Within PBE+D3(BJ), a 2D sheet of 4H-PbI2 (2L) is found to have an ionization energy of 6.2 eV.

Within GGA-PBEsol, a (100)-oriented Sr2HfZrO6 surface (space group I4/m, No. 87) (5.7 Å thin film) is found to have an ionization energy of 5.3 eV.

A (110)-oriented film of InAs (~9 Å thick, outermost As replaced by N) was studied in HSE03 (remark: doubtful: the k-mesh, or the interpolation on it, may be too coarse), where its ionization energy equals 5.1 eV.

A 2D sheet of MoWSe4 was studied in GGA-PBE, where its ionization energy equals 5.1 eV.

Within PBE0@PBE, a 2D sheet of BiSbI6 (space group P312, No. 149) (1L) is found to have an ionization energy of 7.0 eV.

a (010)-oriented α-PbF2 surface (9.6 Å thin film) was studied in HSE06@PBE, where its ionization energy equals 7.1 eV.

Within revPBE, a (11-20)-oriented In2NAs surface (space group P3m1, No. 156) (7.7 Å thin film) is found to have an ionization energy of 4.7 eV.

Within revPBE+D3(BJ), a (11-20)-oriented Al2PAs surface (space group R3m, No. 160) (9.9 Å thin film) is found to have an ionization energy of 5.4 eV.

a (11-20)-oriented MgHgZnS3 surface (space group P3m1, No. 156) (4.0 Å thin film) was studied in GGA-PBEsol, where its ionization energy equals 6.3 eV.

Within GGA-PBEsol, a (110)-oriented InAlN2 surface (space group I-42d, No. 122) (6.6 Å thin film) is found to have an ionization energy of 5.3 eV.

A 2D sheet of MoSSe (space group P3m1, No. 156) (1L) was studied in rev-vdW-DF2 (remark: doubtful), where its ionization energy equals 5.5 eV.

As measured, the (110) surface of GaP (F-43m) has an ionisation energy of 6.01 eV ((110) face). Within HSE06@PBE, a (110)-oriented GaP surface (7.8 Å thin film) is found to have an ionization energy of 5.8 eV.

a (11-20)-oriented InGaN2 surface (space group P3m1, No. 156) (5.0 Å thin film) was studied in PBE+D4, where its ionization energy equals 5.3 eV.

Within GGA-PBEsol, a (100)-oriented Ba2SnPbO6 surface (space group I4/m, No. 87) (8.9 Å thin film) is found to have an ionization energy of 5.9 eV.

A sheet of Ga2TeSe (space group Cm) (1 layer) was studied in r2SCAN+D3(BJ) (remark: doubtful), where its ionization energy equals 5.6 eV.

The (010) surface of Si3GeC2 (space group Cc) (10.1 Å film) was studied in rSCAN, where its ionization energy equals 5.0 eV.

a (11-20)-oriented MgGeN2 surface (space group P3m1, No. 156) (12.8 Å thin film) was studied in PBE0@PBE, where its ionization energy equals 6.0 eV.

A 2D sheet of WMoS3Se (space group Cm, No. 8) (2L) was studied in rev-vdW-DF2 (remark: doubtful), where its ionization energy equals 5.9 eV.

Within r²SCAN, a (10-10)-oriented R8 Si surface (3.4 Å film with H-terminated surfaces) is found to have an ionization energy of 5.6 eV.

The (11-20) surface of InAlP2 (space group P3m1) (8.0 Å film) was studied in rSCAN, where its ionization energy equals 5.9 eV.

Within r2SCAN+D3(BJ), a sheet of Sb2SeTe2 (space group R3m) (2 layers) (remark: doubtful) is found to have an ionization energy of 4.5 eV.

As measured, SiO2 (amorphous) has an ionisation energy of 9.4 eV. The (001) facet of stishovite (SiO2) (space group P4_2/mnm, No. 136) (8.0 Å thin film) was studied in GGA-PBE, where its ionization energy equals 6.7 eV.

Within r²SCAN, a (100)-oriented TiWO5 surface (space group Pmn2_1, No. 31) (9.4 Å thin film) is found to have an ionization energy of 6.8 eV.

Within GGA-PBEsol, a (11-20)-oriented CdZnTe2 surface (space group P3m1, No. 156) (8.8 Å thin film) is found to have an ionization energy of 5.4 eV.

A sheet of Hf3TiS8 (space group P-3m1) (1 layer) was studied in GGA-PBE, where its ionization energy equals 6.4 eV.

Within PBE+D3, a (100)-oriented Ga2AlP3 surface (space group I-4m2, No. 119) (7.7 Å thin film) is found to have an ionization energy of 5.5 eV.

In the lab, In2O3 (Ia-3) shows an ionisation energy of 8.15 eV. Within HSE06@PBE, a (0001)-oriented corundum-type In2O3 surface (space group R-3c, No. 167) (4.9 Å thin film) is found to have an ionization energy of 6.8 eV.

A 2D sheet of GeBiSbTe4 (space group R3m, No. 160) (1L) was studied in vdW-DF-cx (remark: doubtful), where its ionization energy equals 5.2 eV.

Within LDA, a 2D sheet of In3GaSe4 (space group Pm, No. 6) (1L) (remark: doubtful) is found to have an ionization energy of 6.2 eV.

a (110)-oriented C surface (space group Fd-3m, No. 227) (3.8 Å film with H-terminated surfaces) was studied in GGA-PBEsol, where its ionization energy equals 3.9 eV.

Within PBE+D3, a (0001)-oriented alpha-quartz GeO2 surface (7.6 Å thin film) is found to have an ionization energy of 8.2 eV.

A sheet of SnPtSe4 was studied in GGA-PBEsol, where its ionization energy equals 5.5 eV.